Simulation summary

Task: estimate the HSE06 result for Hg4SiGe3S4 (Cm).
Answer: calculated band gap 0.0 eV

Task: estimate the r2SCAN+SOC result for the (001) surface of Ta2Mo2C3 (C2/m) (5.2 Å film).
Answer: E_vac − E_F 4.0 eV

Task: estimate the HSE06 result for lead substituting for palladium (Pb(Pd)) (site 3 of 4) in BiPd2O4 (P-1) (1 in every 8 substituted).
Answer: average DOS within approximately ±0.4 eV of the Fermi level 0.010 states/eV per atom

Q: What does mBEEF give for PtIr5Sc6 (010) (Cmmm) (13.3 Å slab)?
A: The E_vac − E_F is 4.1 eV.

Q: What does r²SCAN give for a neutral titanium-site vacancy (V(Ti)) (site 1 of 3) in ordered Hf0.5Ti1.5AlC (P3m1) (32 atoms/cell)?
A: The average outward movement of the atoms coordinating the defect site is 0.102 Å and the largest displacement of a host atom is 0.103 Å.

Task: estimate the PBEsol result for Si substituting for As in CsZnAs (C2/m) (1 in 12).
Answer: energy of substitution 1.8 eV

Q: What does HSE06 give for V2Ti (10-10) (P63/mmc) (4.3 Å slab)?
A: The calculated band gap is 0.0 eV.

In experiments on CdTe (F-43m), the volume is 34.01 Å³/atom (diffraction).
Task: estimate the PBEsol result for rock-salt CdTe (Fm-3m).
Answer: volume per atom 27 Å³/atom

Q: What does HSE06 give for arsenic substituting for silicon (As(Si)) (next to 5 Hf, 3 Pd and 1 Si) in PdHf2Si2 (C2/m) (1 in every 12 substituted)?
A: The average DOS within approximately ±0.4 eV of the Fermi level is 0.329 states/eV per atom.

Task: estimate the r²SCAN result for MnY2AsO8 (100) (I-4m2) (7.1 Å slab).
Answer: surface energy γ 0.6 J m-2

Q: What does OFR2 give for C49-titanium disilicide (110) (17.0 Å slab) (remark: doubtful: it includes the strain energy of another functional's geometry)?
A: The surface energy γ is 1.9 J m-2.

Q: What does HSEsol give for the (010) surface of Sc6SiSe3S2 (C2/m) (16.8 Å film)?
A: The E_vac − E_F is 2.8 eV.

Q: What does HSE06 give for AlGa2Pd2 (0001) (P-3m1) (10.3 Å slab)?
A: The average DOS within approximately ±0.2 eV of the Fermi level is 0.179 states/eV per atom.

Q: What does HSE06 give for a (001) film of MnGaSn (about 12 Å thick, with Zn for the outermost Sn)?
A: The calculated band gap is 0.0 eV.

Q: What does PET-OMat-S (machine-learned potential) give for phosphorus substituting for copper (P(Cu)) in 2H-copper aluminum oxide (P63/mmc) (1 in every 8 substituted)?
A: The energy of substitution is 1.1 eV.

Q: What does PBEsol+DMFT give for neutral carbon on the aluminum site (C(Al)) (15-fold site) in Al2CrTa3C2 (P3m1) (32 atoms/cell)?
A: The largest persistent d-electron local moment in the paramagnet is 0.472 Bohr magnetons and the largest instantaneous d-shell magnetic moment is 2.031 Bohr magnetons.